Computed values

Formula	Space group	Case	Method	Remark	Result	measured
rhombohedral YOF	R3̄m, #166	-	r2SCAN	-	net moment 0.00 μB per atom	-
Pd₂Y₃Si₃	Cmcm, #63	-	r2SCAN+rVV10	-	energy of formation -1.02 eV per atom	-
LuRa₂SbO₆	Fm3̄m, #225	-	r2SCAN	-	Fröhlich coupling α of the electrons 1.69; binding of the electrons' large polaron 101.3 meV; Fröhlich coupling α of the holes 5.50; binding of the holes' large polaron 351.0 meV; electronic permittivity behind the polarons 4.11; static permittivity behind the polarons 17.9	-
In₇Te₁₀	R32, #155	-	r2SCAN+rVV10	-	density 5.59 g/cm³; energy above competing phases -8 meV/atom; cohesive energy 2.99 eV/atom	-
Pb2CuIn3S7	P-1	no spin	r2SCAN	-	volume 22.1 Å³ per atom	-
Pb₂AuLa	P4/nmm, #129	-	PBE	-	net moment 0.00 μB per atom	-
Al₁₁Re₂W₂	P1̄, #2	-	r2SCAN	-	volume 15.4 Å³ per atom	-
Ta3W5ReRu	P4mm	-	r2SCAN	-	energy of formation -0.19 eV per atom	-
GaSeBr	P3m1, #156	-	r2SCAN	-	mean electron mass 0.20 electron masses	-
W18BeAl2Si3	Pmmm	-	r2SCAN	-	volume 14.9 Å³ per atom	-
ordered Hf₀.₅Ti₀.₅C	R3̄m, #166	-	PBEsol	-	rise of pressure for each kelvin at fixed volume and 300 K by PBEsol 4.39 MPa/K; absolute value of the mean linear thermal expansion at 300 K by PBEsol 5.9 10⁻⁶/K	-
Ac2SnTe4Se3	P21/m	wavelength: 633, thickness: 10	r2SCAN+rVV10, for the best-conducting or the mean polarisation	above a zero of ε1 at 2.88 eV that is too damped to count	energy of the lowest plasmon for the best-conducting or the mean polarisation 13.90 eV	-
La4Ge3	I-43d	-	PBEsol, Reuss's bound at 300 K	-	Reuss bulk modulus at 300 K by PBEsol 52.1 GPa	-
Cu₂TlTe₂	I4/mmm, #139	-	r2SCAN	-	density 7.79 g/cm³; energy above competing phases -31 meV/atom; cohesive energy 3.08 eV/atom; states at Fermi level 0.331 per eV per atom	-
Sn₂BaS₅	Fd3̄m, #227	-	r2SCAN+rVV10	-	calculated Kane energy of the transition across the least direct gap 0.00 eV	-
SbCl3	R-3	-	r2SCAN+D4	-	net moment 0.00 μB per atom	-
PbPtRh₃Sb₃	P3m1, #156	-	r2SCAN	-	density 11.24 g/cm³; energy above competing phases 39 meV/atom; cohesive energy 4.49 eV/atom; states at Fermi level 0.49 per eV per atom	-
Zr2Si3Te	Cmcm	-	r2SCAN+rVV10	-	volume 19.5 Å³ per atom	-
ordered Sn₀.₅Ge₀.₅I₂	P2/m, #10	-	HSE06	-	calculated least direct gap 2.38 eV; calculated band gap with spin-orbit coupling 2.19 eV	-
HfPbO₃	I4cm, #108	-	HSE06	-	calculated least direct gap 3.74 eV; density 10.18 g/cm³; energy above competing phases 41 meV/atom	HfPbO3 (perovskite, Pbam): band gap 3.4 eV (optical measurement)
GeS	P63mc	-	r2SCAN	-	electronic permittivity 5.46; lowest optical vibration at Γ -13 cm⁻¹; highest vibration at Γ, with the longitudinal shift 391 cm⁻¹	GeS (Pnma): electronic permittivity 14.8 (along c)
monoclinic NiP₂	C2/c, #15	-	HSE06	-	calculated band gap 1.21 eV	band gap 0.5 eV (monoclinic, polycrystal, thermal gap extrapolated to 0 K, resistivity vs temperature)
Zn₃Cu	Cmcm, #63	-	PBEsol, fully quasi-harmonic	-	mean linear thermal expansion at 300 K in the full quasi-harmonic approximation by PBEsol 24.4 10⁻⁶/K	-
MgSrLi₂Sb₂	P3̄m1, #164	-	r2SCAN	without LO-TO splitting	top optical phonon 384 cm⁻¹	-